Calculated properties

When BiAlO3 (R3m, rhombohedral) ((0001) in-plane biaxial strain of -2%) is calculated with PBE, the computed band gap Eg is 2.57 eV.

We ran vdW-DF2 on ScBN2 (Pmm2, orthorhombic) and found that its computed band gap Eg is 0.40 eV.

When TiSeTe (P63mc, hexagonal) (lattice parameters set to MoSeTe values) is calculated with PBE+D3(BJ), the computed band gap Eg is 0.00 eV.

When PbSnS2 (R-3m, rhombohedral) is calculated with B3PW91, the computed band gap Eg is 0.73 eV. As measured, PbSnS2 (Pnma) has an optical gap of 1.05 eV.

When K3TaNb2O9 (Cm, monoclinic) is calculated with r2SCAN, the computed band gap Eg is 2.38 eV.

We ran PBE on beta-tellurium trioxide ((0001) plane strained biaxially by -4.5%, remaining dimensions unchanged) and found that its computed band gap Eg is 1.58 eV. As measured, unstrained TeO3 (VF3-type rhombohedral (phase I, beta-TeO3), R-3c) has a band gap of 3.25 eV (powder).

We ran HSE06 on ordered Sn0.5Ge1.5SiN4 (Pm, monoclinic) (+6.75% shear, axes [001] and [010]) and found that its computed band gap Eg is 3.67 eV.

When ordered In0.5Ga0.5Se0.75Te0.25 (P3m1, trigonal) (+1.5% shear, axes [1-100] and [0001]) is calculated with r2SCAN+D3(BJ), the computed band gap Eg is 0.22 eV.

We ran r2SCAN on Hf4PtSi3 (Pm, monoclinic) ((001) plane strained biaxially by +4.5%, remaining dimensions unchanged) and found that its computed band gap Eg is 0.00 eV.

When potassium magnesium fluoride fluoroperovskite is calculated with PBE+D3(BJ), the computed band gap Eg is 7.14 eV.

When a sheet of WS2 (+6% uniaxial strain along a shortest lattice vector) is calculated with PBEsol, the computed band gap Eg is 0.00 eV.

We ran vdW-DF2 on Hg2SnSe2Te (P3m1, trigonal) (at 1.5 GPa) and found that its computed band gap Eg is 0.00 eV.